## SnPtS2Se2 [P-3m1, No. 164], biaxial ε∥ = -2%, (0001) plane
rVV10 results
cell volume per atom: 22.7 Å3/atom

## YZrIn4 [F-43m, No. 216]
r²SCAN results
cell volume per atom: 23.6 Å3/atom

## CuAgSiSe3 [P2_1, No. 4]
PET-OMat-S (machine-learned potential) results
cell volume per atom: 23.3 Å3/atom

## Ba2Hg [I4/mmm, No. 139]
r²SCAN results
cell volume per atom: 45.7 Å3/atom
observed: volume = 44.66 Å³/atom (diffraction)

## PtSeO4 [I-4, No. 82]
PET-MAD-S 1.6 (machine-learned potential) results
cell volume per atom: 13.4 Å3/atom

## SiGeO4 [Pnc2, No. 30]
rigid-ion Morse (force field) results
cell volume per atom: 9.1 Å3/atom

## PtCoO2 delafossite
vdW-DF-cx results
cell volume per atom: 10.2 Å3/atom

## TiWMo2Si8 [P4/mmm, No. 123]
HISS results
cell volume per atom: 13.2 Å3/atom

## B2 ruthenium monoaluminide
vdW-DF3-opt1 results
cell volume per atom: 13.4 Å3/atom
observed: volume = 13.39 Å³/atom (diffraction)

## CdY2Ag [P4/mmm, No. 123], biaxial ε∥ = -2.4%, (001) plane
MACE-MPA-0 (machine-learned potential) results
cell volume per atom: 24.9 Å3/atom

## MgHfAs2 [C2/m, No. 12]
PET-OMat-S (machine-learned potential) results
cell volume per atom: 20.8 Å3/atom

## W3RhAl4 [Cmmm, No. 65]
LDA results
cell volume per atom: 14.4 Å3/atom

## vacancy-ordered double perovskite rubidium hexachloroplatinate(IV) [Fm-3m, No. 225]
LDA results
cell volume per atom: 24.3 Å3/atom
observed: volume = 26.81 Å³/atom (diffraction)

## MgMo2O4 [Fd-3m, No. 227]
LDA results
cell volume per atom: 10.8 Å3/atom

## magnesium orthogermanate (Mg2GeO4) [Fddd, No. 70]
rigid-ion Morse (force field) results
cell volume per atom: 11.8 Å3/atom
observed: Mg2GeO4 (Fd-3m): volume = 10.01 Å³/atom (diffraction)

## stannite-type Cu2ZnSiTe4, biaxial ε∥ = -2.4%, (100) plane
r²SCAN results
cell volume per atom: 26.0 Å3/atom

## AgIn2 [Fm-3m]
LDA results
cell volume per atom: 22.5 Å3/atom
observed: AgIn2 (I4/mcm): volume = 22.17 Å³/atom (diffraction)

## IrPdHf2 [Fm-3m, No. 225]
vdW-DF2 results
cell volume per atom: 19.1 Å3/atom

## Au3SnBi2 [Fmmm]
MACE-MPA-0 (machine-learned potential) results
cell volume per atom: 25.7 Å3/atom

## 1T-tin(IV) selenide [P-3m1, No. 164]
r2SCAN+D3(BJ) results
cell volume per atom: 26.3 Å3/atom
observed: volume = 25.74 Å³/atom (diffraction)

## mercuric molybdate (HgMoO4) [C2/c, No. 15], ε_[100] = +1.6%, uniaxial
PET-OMat-S (machine-learned potential) results
cell volume per atom: 14.7 Å3/atom
observed: unstrained HgMoO4 (C2/c): volume = 13.58 Å³/atom (diffraction)

## MgYCo4 [F-43m]
PBEsol results
cell volume per atom: 13.8 Å3/atom

## KAuS [Pnma]
PET-OMAD-S (machine-learned potential) results
cell volume per atom: 30.7 Å3/atom
observed: KAuS (Cmcm): volume = 26.89 Å³/atom (diffraction)

## CsH2N [P2_1/m, No. 11]
r²SCAN results
cell volume per atom: 17.9 Å3/atom

## In2Ga2S3Se [P3m1, No. 156]
PBEsol+D3(BJ) results
cell volume per atom: 23.1 Å3/atom

## Pt7Sb [Fm-3m]
r²SCAN results
cell volume per atom: 15.9 Å3/atom

## Hf3ZnAl2 [P4/mmm, No. 123]
PBEsol results
cell volume per atom: 17.9 Å3/atom

## PdNiSn4 [P4/mmm, No. 123], P = 4 GPa
LDA results
cell volume per atom: 19.9 Å3/atom

## AgIn5 [P4/mmm, No. 123]
r2SCAN+SOC results
cell volume per atom: 24.3 Å3/atom

## Rb3TeF [Pm-3m], +1% biaxial strain in the (001) plane
HSE06 results
cell volume per atom: 34.8 Å3/atom

## RuPt3Ni2 [P3m1, No. 156]
PBEsol results
cell volume per atom: 13.5 Å3/atom

## CaSc2ZrO6 [R-3, No. 148]
r²SCAN results
cell volume per atom: 14.1 Å3/atom